Calculated properties

rhombohedral NiF$_3$ (No. 148) by RPBE//rev-vdW-DF2 (remark: not checked against measurements; open d shells are described poorly without a U) → formation energy from the elements -1.47 eV per atom
cubic Ir$_2$Zn$_{11}$ (No. 217) by RPBE//rev-vdW-DF2 (remark: not checked against measurements) → formation energy from the elements -0.18 eV per atom
marcasite RuP$_2$ by RPBE//rev-vdW-DF2 (remark: not checked against measurements) → formation energy from the elements (from solid Ru and black phosphorus) -0.61 eV per atom
hexagonal TaN (No. 189) by RPBE on r2SCAN geometries → formation energy from the elements -0.98 eV per atom; vs experiment: TaN (phase not stated): formation enthalpy = -58.2 kcal/mol (298 K)
CuP10 (P-1) by rev-vdW-DF2 (remark: not checked against measurements) → formation energy from the elements (from solid Cu and black phosphorus) -0.05 eV per atom
orthorhombic V$_6$Si$_5$ (No. 72) by r2SCAN+rVV10//rev-vdW-DF2 → formation energy from the elements -0.59 eV per atom; vs experiment: formation enthalpy = -557 kJ/mol (give or take 0.021)
alpha-PtI$_4$ by RPBE//rev-vdW-DF2 (remark: not checked against measurements) → formation energy from the elements (from solid Pt and I₂ gas) -0.11 eV per atom
orthorhombic MoI$_4$ (No. 36) by optB88-vdW//rev-vdW-DF2 (remark: not checked against measurements; open d shells are described poorly without a U) → formation energy from the elements (from solid Mo and I₂ gas) -0.55 eV per atom
Cu9Al4 (P-43m) by rev-vdW-DF2 → formation energy from the elements -0.21 eV per atom; vs experiment: formation enthalpy = -294 kJ/mol (298 K)
WCl4 (C2/m) by r2SCAN+rVV10//rev-vdW-DF2 (remark: not checked against measurements; has imaginary modes) → formation energy from the elements -1.11 eV per atom; vs experiment: formation enthalpy = -443.5 kJ/mol
delta-MoN (P63mc) by r2SCAN+rVV10//rev-vdW-DF2 (remark: not checked against measurements) → formation energy from the elements -0.59 eV per atom; vs experiment: MoN (phase not stated): formation enthalpy = -17 kcal/mol
tetragonal WOF$_4$ (No. 79) by r2SCAN+rVV10//rev-vdW-DF2 (remark: not checked against measurements; has imaginary modes) → formation energy from the elements (from solid W and O₂ gas and F₂ gas) -2.81 eV per atom